MgTiTeO6 (space group P42nm) | r²SCAN+U | volumetric mass density 5.05 g/cm^3 | ΔE vs. competing phases -20 meV per atom
B3 lithium chloride | DFT-r2SCAN | average volume per atom 20.4 Å³ per atom; vs measured: LiCl (Fm-3m): volume 17.00 Å³/atom (diffraction)
BaPdO3 (space group P63/mmc), (10-11) surface | r²SCAN+rVV10 (remark: perhaps lowered by a distortion) | surface energy σ 1.15 J/m2
GaLi₂Mg (space group F-43m) | DFT-PBEsol | theoretical band-gap energy 0.00 eV
Al₂F₁₂O₆RhTa₃ (space group P-3) | DFT-HSE06 | theoretical smallest valence-to-conduction band separation at the same k-point 4.52 eV | theoretical electronic band gap E_g with SOC included 4.51 eV
Cs₂CuO₅V (space group P2₁/m) | r²SCANh | average volume per atom 20.1 Å³ per atom
AlGa₂Ni₃ (space group P-6m2) | DFT-r2SCAN | volumetric mass density 6.86 g/cm^3 | ΔE vs. competing phases 54 meV per atom | cohesive energy per atom 4.30 eV per atom | Fermi-level density of states 0.36 per eV per atom
B₄N₄Zn (space group P-6m2) | r²SCAN+rVV10, from the optical spectrum | conduction-electron plasma energy 3.02 eV
cubic iron diselenide, (211) face, non-spin-polarized | DFT-r2SCAN (remark: may be polar) | surface energy σ 1.11 J/m2
6H-silicon carbide | perturbation theory (r²SCAN) | high-frequency dielectric constant used as input to AMSET 6.6
N₃O₂Si₂V (space group Cmcm) | DFT-r2SCAN | volumetric mass density 4.07 g/cm^3 | cohesive energy per atom 5.72 eV per atom
La3Au3Bi3As (space group R3c), temperature: 900, bands: hse06, carriers: holes, doping: 19 | strained cells' stresses (r²SCAN) | longitudinal modulus used as AMSET input 119 GPa